Y3InO6 [R-3], interstitial O by the study of a defect in DD-RSH-CAM (with r2SCAN's lattice and size correction) -> DD-RSH-CAM donor transition level below the conduction band minimum 4.75 eV, acceptor charge transition level (CTL) of the defect above E_V in DD-RSH-CAM 3.61 eV, DD-RSH-CAM depth of the defect's deepest level from the nearer band edge 2.96 eV
Ga4As3N [P-43m] by DFT (r2SCAN) -> density ρ 5.54 g/cc, energy above the convex hull of competing phases 221 meV per atom, cohesive energy 3.38 eV per atom, density of states at the Fermi energy 0.05 per eV per atom
MnFeTi2O6 [P1] by DFT (r2SCAN) -> net spin moment 0.00 μB/atom
Ca35AuN12Te18 [P1] by r2SCAN+rVV10 -> modulus of rigidity 34 GPa, modulus of elasticity in tension 83 GPa
ilmenite-type zinc metagermanate by DFT (r2SCAN) -> formation energy per atom -1.75 eV per atom
Pb7In16SnO40 [Fmm2], (100) surface plane by DFT (r2SCAN) -> surface energy per unit area 0.82 J/m²
Zr8C3N4 [R-3m] by DFT (r2SCAN) -> net spin moment 0.00 μB/atom
Y17BiIr6O36 [P1] by r2SCANh -> calculated electronic band gap 3.32 eV
TaW3B4 [Pmm2] by DFT (r2SCAN) -> modulus of rigidity 211 GPa, modulus of elasticity in tension 525 GPa
Nb3Si [I-4], (321) surface plane by DFT (r2SCAN) -> surface energy per unit area 2.44 J/m²
ScNi6Ge4 [R-3m], (10-11) surface plane by DFT (r2SCAN) -> surface energy per unit area 1.36 J/m²
Ba2ZnN2 [I4/mmm] by hybrid DFT (HSE06) -> calculated electronic band gap 1.34 eV
α-manganese molybdate by harmonic phonons (r2SCAN, with PBEsol+U's Born charges) -> lowest zone-center optical phonon frequency from r2SCAN (imaginary modes shown as negative) 20 1/cm, highest Γ-point phonon frequency without LO-TO splitting (r2SCAN) 932 1/cm, lowest phonon frequency at cell-doubling wave vectors from r2SCAN (negative values denote imaginary modes) -41 1/cm, softest unstable phonon frequency calculated with the r2SCAN functional (negative, or 0 if there is none) -41 1/cm, maximum phonon frequency (r2SCAN) 974 1/cm; vs measured: highest zone-centre phonon = 944 cm⁻¹ (powder, Raman spectroscopy)
Ra3Er2O5I2 [I4/mmm], (001) surface by DFT (r2SCAN) (remark: 4f levels left out) -> E_vac − E_VBM (semilocal DFT) 6.60 eV, χ (semilocal DFT) 2.10 eV
Nb6IrGa [Pm-3], (211) surface plane by DFT (r2SCAN) -> vacuum work function 3.99 eV
Sr16Y8Ta7SbO48 [I4/m] by DFT (r2SCAN) -> net spin moment 0.00 μB/atom
LaScPt [P4/nmm], (111) surface plane by r2SCAN+rVV10 -> vacuum work function 3.38 eV
Sr17Cu18AuP18 [C2] by hybrid DFT (HSE06) -> net spin moment 0.00 μB/atom
ErIn(BO3)2 [R-3] by DFT (r2SCAN) (remark: 4f levels left out) -> calculated electronic band gap 4.64 eV
LaSnO [P4/nmm], (102) surface plane by RPBE -> nitrogen adsorption energy calculated with the RPBE functional 0.31 eV
AlHf4N3 [P63/mmc] by DFT (PBEsol) -> V/N 13.4 A^3/atom
Ta4AlC3 MAX phase, (0001) surface plane, slab: large by RPBE -> oxygen adsorption energy calculated with the RPBE functional -1.871 eV
ScFe4Si2 [Pnnm] by DFT (r2SCAN) -> net spin moment 0.00 μB/atom
rhombohedral perovskite lanthanum aluminate by the study of doping limits (r2SCAN, against HSE06's band edges) -> n-type doping limit below the CBM 0.12 eV, p-type Fermi level limit above E_v 0.91 eV